DFT results

wurtzite aluminum arsenide in P63mc, hexagonal by GGA-PBEsol (remark: doubtful) → cell volume per atom 23 Å3/atom [observed: AlAs (F-43m): volume 22.67 Å³/atom (diffraction)]
Cd2TeSe in P63mc by Stillinger-Weber (force field) → cell volume per atom 31 Å3/atom
ordered MoS1.5Se0.5 in P3m1, trigonal by PBE+D3(BJ) → cell volume per atom 18 Å3/atom
In3AlN2Sb2 in Pmm2 by GGA-PBEsol → computed E_gap 0.0 eV
Cd2MnNiS4 in P3m1, trigonal, 1:1 superlattice by GGA-PBE → formation enthalpy -0.4 eV atom⁻¹
ordered Al0.5In0.5GaNAs in Pmm2, orthorhombic, 2:2 superlattice by GGA-PBEsol → crystallographic density Dx 5.513 g/cm³, average nearest-neighbor distance 2.144 Å, lattice parameter a 3.584 Å, b lattice parameter 3.689 Å, cell length c 20.92 Å, average distance d_avg from In to the 2 nearest atoms 2.186 Å
MoTiV in Imma, orthorhombic by PET-OMAD-S (machine-learned potential) → elastic Debye temperature θD 351.6 K
Hf2N2IBr, sheet, two layers, parallel, I over Hf by AM05 (remark: doubtful) → conduction band minimum below the vacuum level 4.8 eV
molybdenum diselenide, two-dimensional structure, bilayer, 180° twist, Se on top of Mo by vdW-DF → computed min. direct gap 1.518 eV
bismuth antimonide in P2/m, monoclinic, 1:1 superlattice by GGA-PBE → cell volume per atom 35 Å3/atom
Ag2InSn in P2/m, monoclinic, 1:1 superlattice by GGA-PBE (remark: doubtful: it includes the strain energy of another functional's geometry) → formation enthalpy 0.1 eV atom⁻¹
ReW2 in Fmmm, orthorhombic by DFT-LDA → computed E_gap 0.0 eV
BaAgBi in P63/mmc by RPBE → bulk modulus K 33 GPa
Ge2SbBiSe5, sheet, two layers, parallel, Se over Se by rev-vdW-DF2 → lattice parameter a 4.043 Å, average nearest-neighbor distance 2.823 Å, distance between the outermost atomic planes 30.65 Å, centre-to-centre interlayer spacing 17.12 Å
ordered Ga0.75Al0.25P0.5Sb0.25As0.25 in Cm, monoclinic, 3:3 superlattice by PET-OMat-S (machine-learned potential) → cell volume per atom 24 Å3/atom
cadmium diarsenide in I4122, tetragonal by PET-OMAD-S (machine-learned potential) → cell volume per atom 25 Å3/atom
MoSeTe, two-dimensional structure, parallel bilayer, Te-on-Mo stacking by HSE → computed min. direct gap 1.215 eV
NbP2Re in Pmm2, orthorhombic by PET-OMAD-S (machine-learned potential) → bulk modulus K 213 GPa
Co2Fe2NiPt in P4mm, tetragonal, 1:1 superlattice by r²SCAN → near-Fermi-level density of states (DOS, window half-width ≈ 0.4 eV) 0.903 states/eV per atom, near-EF spin polarization -67.31 %, max. atomic spin moment ms 2.938 μ_B
CMo2NTa2 in P2/m, monoclinic by r²SCAN → crystallographic density Dx 12.34 g/cm³, average nearest-neighbor distance 2.133 Å, lattice parameter a 4.755 Å, b lattice parameter 3.070 Å, cell length c 5.344 Å, β (conventional cell) 90.13 deg
Al4As4GaInP2 in Pmm2, orthorhombic, 2:2 superlattice by GGA-PBE → cell volume per atom 24 Å3/atom
PtTe, sheet, two layers, turned 180°, Te over Pt by r²SCAN → work function Φ 4.8 eV
ordered SnPbS0.5Se1.5 in Pm, monoclinic, 2:2 superlattice by rev-vdW-DF2 → average distance d_avg from Sn to the 3 nearest atoms 2.823 Å, average distance d_avg from Pb to the 3 nearest atoms 2.987 Å
SbScTe3, two-dimensional structure by r2SCAN+D3(BJ) (remark: doubtful) → conduction band minimum below the vacuum level 3.4 eV
Hf2SO in P-6m2 by r²SCAN → cell volume per atom 14 Å3/atom
chalcopyrite magnesium germanium phosphide by GGA-PBE → cell volume per atom 23 Å3/atom
Al2BInP2Sb2 in Pmm2, orthorhombic by GGA-PBEsol → cell volume per atom 23 Å3/atom
GaS, sheet by rSCAN → conduction band minimum below the vacuum level 3.8 eV
BrClPd in R3m, rhombohedral, 1:1 superlattice by vdW-DF-cx (remark: doubtful) → near-Fermi-level density of states (DOS, window half-width ≈ 0.4 eV) 1.361 states/eV per atom
HgZnSSe in P3m1 by HSE06@PBE → computed E_gap 1.2 eV
ordered Sc0.5Al0.5BN2 in P3m1, trigonal, 1:1 superlattice by GGA-PBEsol → computed E_gap 1.9 eV
ordered In0.5Ga0.5Se, two-dimensional structure, bilayer, 180° twist, Se above a hollow site by HSE → computed E_gap 1.7 eV